Task: estimate the r2SCAN meta-GGA result for YMn₂Co₂ [I4/mmm] (constrained to the YTi₂Co₂ lattice).
Answer: magnetic moment 1.83 Bohr magnetons per atom

Q: What does r²SCANh give for TiMnO₄ [P2₁/c]?
A: The magnetic moment is 0.00 Bohr magnetons per atom.

Q: What does DFT (PBEsol) give for NiRuF6 [P312]?
A: The magnetic moment is 0.50 Bohr magnetons per atom.

Q: What does AM05 give for Li₁₄Mn₂O₉ [P3̄] (+3% biaxial strain parallel to (0001), zero out-of-plane strain)?
A: The magnetic moment is 0.40 Bohr magnetons per atom.

Q: What does LAK give for NaFeO₃ [R3̄]?
A: The magnetic moment is 0.00 Bohr magnetons per atom.

Task: estimate the mTASK result for MnSe [P6₃mc] (remark: not the ground state).
Answer: magnetic moment 2.50 Bohr magnetons per atom

Q: What does DFT (PBEsol) give for MnPd [P4/mmm] (pressure: 12 GPa) (remark: not the ground state)?
A: The magnetic moment is 2.12 Bohr magnetons per atom.

Q: What does rVV10 give for MnAt₂ [C2/m]?
A: The magnetic moment is 0.00 Bohr magnetons per atom.

Task: estimate the PBEsol+U+SOC result for GdSn3 [P4/mmm].
Answer: magnetic moment 0.00 Bohr magnetons per atom

Task: estimate the r²SCAN+rVV10 result for Ca₂CrI₆ [P3̄1m] (pressure: 1 GPa).
Answer: magnetic moment 0.44 Bohr magnetons per atom

Q: What does r2SCAN meta-GGA give for MnGaAl₂ [I4/mmm]?
A: The magnetic moment is 0.50 Bohr magnetons per atom.

Task: estimate the HSE06 hybrid DFT result for MnFeZn₄ [Immm] (under +2.25% shear between [100] and [001]).
Answer: magnetic moment 1.07 Bohr magnetons per atom

Q: What does r2SCAN meta-GGA give for UFe₄C₄ [I4/m]?
A: The magnetic moment is 0.95 Bohr magnetons per atom.

Q: What does DFT (PBEsol) give for Fe₉O₁₀ [P1̄] (remark: not the ground state)?
A: The magnetic moment is 1.99 Bohr magnetons per atom.

Q: What does HSE06 hybrid DFT give for Mn₅PtPdNi₃ [Amm2]?
A: The magnetic moment is 2.38 Bohr magnetons per atom.

Task: estimate the HSE06 hybrid DFT result for Ba₄TiRuO₈ [Cmmm] (constrained to the Sr₄TiRuO₈ lattice).
Answer: magnetic moment 0.14 Bohr magnetons per atom

Q: What does DFT (PBEsol) give for Fe3Si [Fm-3m] (-4.5% uniaxial strain along [111])?
A: The magnetic moment is 1.11 Bohr magnetons per atom.
Measurements on unstrained Fe3Si (Fm-3m) find a saturation moment per atom of 1.2 μB (saturation magnetization).

Q: What does DFT (PBEsol) give for Ti₂CoN₂ [I4/mmm] (remark: doubtful)?
A: The magnetic moment is 0.12 Bohr magnetons per atom.

Task: estimate the DFT (PBEsol) result for CoPd₃Pt₃ [R3m] (constrained to the CoPd₃Ni₃ lattice).
Answer: magnetic moment 0.33 Bohr magnetons per atom

Q: What does DFT-LDA give for TiMoS2Te2 [P-6m2] (on the lattice of ZrMoS2Te2)?
A: The magnetic moment is 0.00 Bohr magnetons per atom.

Task: estimate the r2SCAN meta-GGA result for Pd2Pt2Ni3 [Cmmm].
Answer: magnetic moment 0.50 Bohr magnetons per atom

Q: What does r2SCAN meta-GGA give for ScAgCu₂F₈ [I4̄] ((001) in-plane biaxial strain of +1.2%)?
A: The magnetic moment is 0.17 Bohr magnetons per atom.

Q: What does HSE06 hybrid DFT give for BaGd₂Se₃ [C2/m] ((100) in-plane biaxial strain of +1.6%)?
A: The magnetic moment is 0.00 Bohr magnetons per atom.

Task: estimate the DFT (PBEsol) result for Ta₂TiVO₈ [Cmmm].
Answer: magnetic moment 0.22 Bohr magnetons per atom

Task: estimate the mBEEF result for TiFeNiZn [F-43m] (on the lattice of TiFeNiAl) (remark: doubtful).
Answer: magnetic moment 0.02 Bohr magnetons per atom

Task: estimate the r2SCAN meta-GGA result for CoFe₇ [Fm3̄m] (constrained to the CoCu₇ lattice).
Answer: magnetic moment 2.65 Bohr magnetons per atom

Task: estimate the HSE12 result for La₃MnAlS₇ [P6₃] (ferromagnetic).
Answer: magnetic moment 0.42 Bohr magnetons per atom

Q: What does r2SCAN meta-GGA give for RhNi₃ [Pmmn]?
A: The magnetic moment is 0.87 Bohr magnetons per atom.

Task: estimate the HSE06 hybrid DFT result for TiFeO3 [R-3c] (remark: not the ground state).
Answer: magnetic moment 0.80 Bohr magnetons per atom

Q: What does rMGGAC give for cubic KMnCl₃?
A: The magnetic moment is 0.00 Bohr magnetons per atom.

Task: estimate the WC result for L12 Fe₃Ga.
Answer: magnetic moment 1.74 Bohr magnetons per atom

Q: What does HSE06 hybrid DFT give for IrCo₃Ni [Imm2] ((010) in-plane biaxial strain of +1%)?
A: The magnetic moment is 0.00 Bohr magnetons per atom.